Calculated properties

At the MVS level, CuGa3Bi2Te2 (space group #115) shows a theoretical smallest direct gap of 0.331 eV.
At the hybrid DFT (HSE06) level, In2AlNAs2 (space group #156) shows a density of states within about 0.2 eV of the Fermi level of 0.067 states/eV per atom.
According to vdW-DF, SnS (space group #36) (under 1 GPa) has a volume of 27.7 Å³/atom. Measurements on SnS (Pnma) at ambient pressure find a volume of 24.31 Å³/atom (diffraction).
At the DFT (r2SCAN) level, HgMg3S2Te2 (space group P3m1) (remark: without LO-TO splitting) shows a highest zone-center phonon of 363 cm-1.